| compound | space group | system | theory | mean atomic volume [Å³ per atom] | observed |
|---|---|---|---|---|---|
| AlYNAs | P3m1, trigonal | - | r²SCAN | 20.3 | - |
| Cd2ZnSe3 | I-4m2 | - | PET-OMAD-S (machine-learned potential) | 26.1 | - |
| Lu | P6<sub>3</sub>/mmc, hexagonal | at a pressure of 8 GPa | GGA-PBEsol | 24.2 | Lu (P63/mmc) at ambient pressure: volume 29.50 Å³/atom (diffraction) |
| full-Heusler Pd<sub>2</sub>LiGe | - | uniaxial strain ∥ [001]: -2% | GGA-PBEsol | 13.4 | - |